Within HISS+SOC, Ba4PbO5 (I4) is found to have a calculated lowest direct bandgap of 4.179 eV.

As measured, SrO (NaCl type, Fm-3m) at ambient pressure has a smallest direct gap of 5.79 eV (single crystal, 2 K, direct gap at X point). Within HSE06@PBE, NaCl-type strontium oxide (pressure: 12 GPa) is found to have a calculated lowest direct bandgap of 4.947 eV.

In experiments on Sr2CdTeO6 (P21/c), the band gap is 3.8 eV (powder, diffuse reflectance). Within LDA, Sr2CdTeO6 (Fm-3m) is found to have a calculated lowest direct bandgap of 1.411 eV.

Within DD-r²SCANH, KCuO (I4/mmm) (-3% biaxial strain in the (001) plane) is found to have a calculated lowest direct bandgap of 4.050 eV.

Ba2SeH2 (I4/mmm) (on the lattice of Sr2SeH2) was studied in HSE06, where its calculated lowest direct bandgap equals 2.921 eV.

Within HSE12s, Li2AgBiBr6 (R3) (+2% biaxial strain in the (0001) plane) is found to have a calculated lowest direct bandgap of 4.035 eV.

When ScN (rock-salt, Fm-3m) is measured, the smallest direct gap is 2.1 eV. ScN (R3m) was studied in HSE06, where its calculated lowest direct bandgap equals 3.875 eV.

Within PBEsol, CaZn2P2 (P-3m1) is found to have a calculated lowest direct bandgap of 1.023 eV.

Na2AgAsO4 (I-4) was studied in DSH, where its calculated lowest direct bandgap equals 5.379 eV.

Ga2AlPSb2 (Imm2) was studied in HSE12, where its calculated lowest direct bandgap equals 1.167 eV.

Experimentally, B (amorphous) has a smallest direct gap of 2.08 eV (298 K, onset of direct absorption, tentative assignment, 0.37 um film, optical absorption). Within PBEsol, α-B (R-3m) (+2.25% uniaxial strain along [11-20]) is found to have a calculated lowest direct bandgap of 1.862 eV.

Pb4SSe2Te (R3m) (pressure: 3 GPa) was studied in TASK, where its calculated lowest direct bandgap equals 1.292 eV.

Within HSE06, RbNaPH (P3m1) (keeping the KNaPH lattice) is found to have a calculated lowest direct bandgap of 2.380 eV.

bismuth oxysulfide (Bi2O2S) (P-3m1) was studied in DD-r²SCANH, where its calculated lowest direct bandgap equals 2.846 eV.

Within HISS, Cd3Hg3Se2S4 (Cm) is found to have a calculated lowest direct bandgap of 1.458 eV.

Mg2Cd3S4Se (Imm2) was studied in BLYP, where its calculated lowest direct bandgap equals 1.506 eV.

As measured, unstrained AlN (wurtzite, P63mc) has a band gap of 5.9 eV (300 K). wurtzite aluminum nitride ([0001] axis strained uniaxially by +1%) was studied in SCAN+rVV10, where its calculated lowest direct bandgap equals 4.936 eV.

GaAl2P2As (I-4m2) (under biaxial strain of +4.5% in the (001) plane) was studied in Hartree-Fock, where its calculated lowest direct bandgap equals 7.310 eV.

Within HSE06, Cd3HgZn2Te6 (Cm) (under biaxial strain of +1% in the (100) plane) is found to have a calculated lowest direct bandgap of 1.284 eV, an elastic strain energy of 0.986 meV/atom and a mean in-plane stress (negative in compression) of 0.474 GPa.

cadmium metatantalate (CdTa2O6) (C2/m) was studied in HSE06, where its calculated lowest direct bandgap equals 5.459 eV.

Within HISS, GaNbO4 (I-4) is found to have a calculated lowest direct bandgap of 7.362 eV.

Within DD-r²SCANH, CsAcS2 (P6_3/mmc) is found to have a calculated lowest direct bandgap of 4.655 eV.

Within rMS-RPBEl, Cs2La2SSe3 (P3m1) is found to have a calculated lowest direct bandgap of 2.955 eV.

HgZn7S6Te2 (P3m1) (+3% biaxial strain in the (0001) plane) was studied in WC, where its calculated lowest direct bandgap equals 0.390 eV.

silicon disulfide (SiS2) (Ibam) (pressure: 6 GPa) was studied in HSE06+D3(BJ), where its calculated lowest direct bandgap equals 3.641 eV.

Experiment gives ZnS (4H, P63mc) at ambient pressure a band gap of 3.85 eV. Within GW (G0W0@HSE06), 4H-zinc sulfide (pressure: 2.5 GPa) is found to have a calculated lowest direct bandgap of 4.055 eV.

Within DD-RSH-CAM, Al2B3N5 (R3m) (-2.25% biaxial strain in (0001), no Poisson relaxation) is found to have a calculated lowest direct bandgap of 5.868 eV.

BaZrAs2O8 (P-3) was studied in r2SCAN, where its calculated lowest direct bandgap equals 4.974 eV.

Measurements on MgZnO2 (alloy, P63mc) find a band gap of 4.5 eV (film). Within r²SCANh, MgZnO2 (P4/mmm) (uniaxial [110] strain of +1%, laterally clamped) is found to have a calculated lowest direct bandgap of 4.446 eV.

Within HSE06, RbLaO2 (R-3m) (keeping the KLaO2 lattice) is found to have a calculated lowest direct bandgap of 4.702 eV.

In the lab, Cs2AgBiBr6 (Fm-3m) shows a smallest direct gap of 2.5 eV (film, optical absorption). Within TASK, Cs2AgBiBr6 (Fm-3m) (at 2 GPa) is found to have a calculated lowest direct bandgap of 3.267 eV.

GeSi3C4 (P-4m2) (-1.5% uniaxial strain along [001]) was studied in GFN1-xTB (tight binding), where its calculated lowest direct bandgap equals 2.287 eV.